Task: estimate the DFT (PBEsol) result for silver(I) selenide [P2_12_12_1].
Answer: polycrystalline shear modulus in the Voigt-Reuss-Hill approximation 15.67 GPa, VRH Young's modulus 43.87 GPa, ν_VRH 0.399, v_L (polycrystal) 3.304 km/s, polycrystalline shear wave velocity 1.353 km/s and Debye temperature Θ_D from the average sound velocity 170.7 K
When it is measured, the Debye temperature is 141 K (298 K).

Task: estimate the PET-OMat-S (machine-learned potential) result for FeIrRh3 [Cm] (remark: not the ground state).
Answer: polycrystalline shear modulus in the Voigt-Reuss-Hill approximation 164.7 GPa, VRH Young's modulus 393.9 GPa, frequency of the highest optical mode at Γ in the computed cell 227.4 cm^-1, ΔE_mix vs. I4/m FeIr4 and I4/m FeRh4 -10.30 meV/atom, ν_VRH 0.196 and v_L (polycrystal) 5.626 km/s

Q: What does EAM (force field) give for Ag5Cu3 [P4/mmm]?
A: The polycrystalline shear modulus in the Voigt-Reuss-Hill approximation is 29.71 GPa, the VRH Young's modulus is 82.09 GPa, the elastic stiffness c11 is 152.3 GPa, the elastic stiffness c12 is 81.91 GPa, the elastic stiffness c13 is 111.5 GPa and the elastic stiffness c33 is 126.7 GPa.

Task: estimate the MACE-MPA-0 (machine-learned potential) result for Mg3RuGa3Ge2 [P-62m].
Answer: polycrystalline shear modulus in the Voigt-Reuss-Hill approximation 19.65 GPa, VRH Young's modulus 53.42 GPa, elastic stiffness c11 80.61 GPa, elastic stiffness c12 56.09 GPa, elastic stiffness c13 54.08 GPa and elastic stiffness c33 79.51 GPa

Q: What does DFT (PBEsol) give for wakefieldite (yttrium orthovanadate)?
A: The polycrystalline shear modulus in the Voigt-Reuss-Hill approximation is 50.70 GPa, the VRH Young's modulus is 135.5 GPa, the elastic stiffness c11 is 248.2 GPa, the elastic stiffness c12 is 50.73 GPa, the elastic stiffness c13 is 87.22 GPa and the elastic stiffness c33 is 316.0 GPa.
Experimentally, it has a Young's modulus of 133 GPa, a C11 of 244.5 GPa (zircon, 300 K, ultrasonic), a C12 of 48.9 GPa, a C13 of 81.2 GPa and a C33 of 313.7 GPa (zircon, 300 K, ultrasonic).

Q: What does PET-OMAD-S (machine-learned potential) give for Hg2CdZnTe4 [I-4]?
A: The polycrystalline shear modulus in the Voigt-Reuss-Hill approximation is 14.18 GPa, the VRH Young's modulus is 38.25 GPa, the elastic stiffness c11 is 53.04 GPa, the elastic stiffness c12 is 36.90 GPa, the elastic stiffness c13 is 36.98 GPa and the elastic stiffness c33 is 52.96 GPa.

Q: What does PET-OMat-S (machine-learned potential) give for Zn3SSeTe [Imm2]?
A: The polycrystalline shear modulus in the Voigt-Reuss-Hill approximation is 26.13 GPa, the VRH Young's modulus is 67.52 GPa, the ν_VRH is 0.292, the v_L (polycrystal) is 4.240 km/s, the polycrystalline shear wave velocity is 2.298 km/s and the Debye temperature Θ_D from the average sound velocity is 263.5 K.

Task: estimate the revPBE0 result for ZnCd3SSeTe2 [Cm].
Answer: polycrystalline shear modulus in the Voigt-Reuss-Hill approximation 17.97 GPa, VRH Young's modulus 47.67 GPa, frequency of the highest optical mode at Γ in the computed cell 257.9 cm^-1, ΔE_mix vs. I-42m Cd4SSeTe2 and I-42m Zn4SSeTe2 4.073 meV/atom, ν_VRH 0.327 and v_L (polycrystal) 3.624 km/s

Q: What does MACE-MPA-0 (machine-learned potential) give for ZrScRu2Co4C2 [I4/mmm]?
A: The polycrystalline shear modulus in the Voigt-Reuss-Hill approximation is 85.81 GPa, the VRH Young's modulus is 222.5 GPa, the frequency of the highest optical mode at Γ in the computed cell is 578.3 cm^-1, the ΔE_mix vs. P4/mmm ScRuCo2C and P4/mmm ZrRuCo2C is 1.336 meV/atom, the ν_VRH is 0.297 and the v_L (polycrystal) is 5.983 km/s.

Task: estimate the DFT (PBEsol) result for InGa3Sb2As2 [Pm].
Answer: polycrystalline shear modulus in the Voigt-Reuss-Hill approximation 30.26 GPa, VRH Young's modulus 76.74 GPa, frequency of the highest optical mode at Γ in the computed cell 242.8 cm^-1, ΔE_mix vs. Pm InGa3Sb4 and Pm InGa3As4 24.29 meV/atom, ν_VRH 0.268 and theoretical Vickers hardness (H_v, empirical model) 4.569 GPa

Task: estimate the DFT (PBEsol) result for Ga2Al2BAs5 [R3m].
Answer: polycrystalline shear modulus in the Voigt-Reuss-Hill approximation 44.20 GPa, VRH Young's modulus 111.3 GPa, elastic stiffness c11 136.6 GPa, elastic stiffness c12 47.53 GPa, elastic stiffness c13 39.76 GPa and elastic stiffness c33 167.8 GPa

Task: estimate the MACE-MPA-0 (machine-learned potential) result for Zn4HgSeTe4 [I-4].
Answer: polycrystalline shear modulus in the Voigt-Reuss-Hill approximation 19.00 GPa, VRH Young's modulus 49.73 GPa, elastic stiffness c11 63.94 GPa, elastic stiffness c12 29.93 GPa, elastic stiffness c13 35.99 GPa and elastic stiffness c33 58.66 GPa

Task: estimate the PET-OMat-S (machine-learned potential) result for HfZrTi2Si4 [Pm].
Answer: polycrystalline shear modulus in the Voigt-Reuss-Hill approximation 89.21 GPa, VRH Young's modulus 221.9 GPa, ν_VRH 0.244, v_L (polycrystal) 6.561 km/s, polycrystalline shear wave velocity 3.820 km/s and Debye temperature Θ_D from the average sound velocity 498.4 K

Q: What does SevenNet-0 (machine-learned potential) give for In3Sc2Os [P4/mmm] (remark: doubtful: the cell is unstable against strain in DFT)?
A: The polycrystalline shear modulus in the Voigt-Reuss-Hill approximation is 11.11 GPa, the VRH Young's modulus is 31.47 GPa, the elastic stiffness c11 is 97.19 GPa, the elastic stiffness c12 is 46.77 GPa, the elastic stiffness c13 is 52.82 GPa and the elastic stiffness c33 is 69.17 GPa.

Task: estimate the PET-OMat-S (machine-learned potential) result for NiTaO4 [I-4m2] (remark: doubtful: it relaxed to a cell whose proportions differ from the given one's by over 8%).
Answer: polycrystalline shear modulus in the Voigt-Reuss-Hill approximation 56.96 GPa, VRH Young's modulus 150.8 GPa, elastic stiffness c11 325.3 GPa, elastic stiffness c12 84.25 GPa, elastic stiffness c13 93.35 GPa and elastic stiffness c33 159.0 GPa

Q: What does DFT (PBEsol) give for CsAcTeSe [R3m]?
A: The polycrystalline shear modulus in the Voigt-Reuss-Hill approximation is 14.15 GPa, the VRH Young's modulus is 36.28 GPa, the elastic stiffness c11 is 47.66 GPa, the elastic stiffness c12 is 19.76 GPa and the elastic stiffness c13 is 16.94 GPa.